Calculated properties

* CsRbAu₂ (#38): N12 (remark: doubtful: it includes the strain energy of another functional's geometry) formation energy per atom -0.14 eV atom⁻¹
* KCO₂H (#63): DFT-LDA formation energy per atom -1.51 eV atom⁻¹ [lab value: formation enthalpy -679.7 kJ/mol (298.15 K, critically evaluated thermochemical data)]
* Sc₃ZnS (#63): DFT (PBEsol) formation energy per atom -0.97 eV atom⁻¹
* Au₆Cu₇ (#166): r2SCAN meta-GGA formation energy per atom 0.00 eV atom⁻¹
* CoNi₄Cu₂ (#12): HSE06 hybrid DFT (remark: doubtful: the cell isn't fully relaxed) formation energy per atom -0.05 eV atom⁻¹
* SiC₃O₈ (#5): DFT (PBEsol) formation energy per atom -1.43 eV atom⁻¹
* SrMgAl₄ (#191): PET-OMat-S (machine-learned potential) formation energy per atom -0.14 eV atom⁻¹
* HfZr2Ru3Co3Al3 (Imm2): HSE06 hybrid DFT formation energy per atom -0.71 eV atom⁻¹
* LaAlTa₂O₈ (#8): MACE-MPA-0+D3(BJ) (machine-learned potential) formation energy per atom -3.20 eV atom⁻¹
* RuPt₃ (#123): DFT-LDA (remark: doubtful: it includes the strain energy of another functional's geometry) formation energy per atom -0.01 eV atom⁻¹
* MnNiS₄ (#74): HSE06 hybrid DFT (remark: not the ground state) formation energy per atom -0.39 eV atom⁻¹
* Zr₄Au₄Al₃Ga (#215): r2SCAN+D3(BJ)-ATM formation energy per atom -0.65 eV atom⁻¹
* Zr₂TaRh (#123): HSE06 hybrid DFT (remark: doubtful: it includes the strain energy of another functional's geometry) formation energy per atom -0.46 eV atom⁻¹
* Mg₂Hg₄S₂Te₃Se (#1): optPBE-vdW (remark: doubtful: it includes the strain energy of another functional's geometry) formation energy per atom -0.44 eV atom⁻¹
* Ag2PdSnF8 (P-1): vdW-DF2 (remark: doubtful: it includes the strain energy of another functional's geometry) formation energy per atom -1.84 eV atom⁻¹
* Cs₂MoOCl₅ (#107): HSE06 hybrid DFT formation energy per atom -1.74 eV atom⁻¹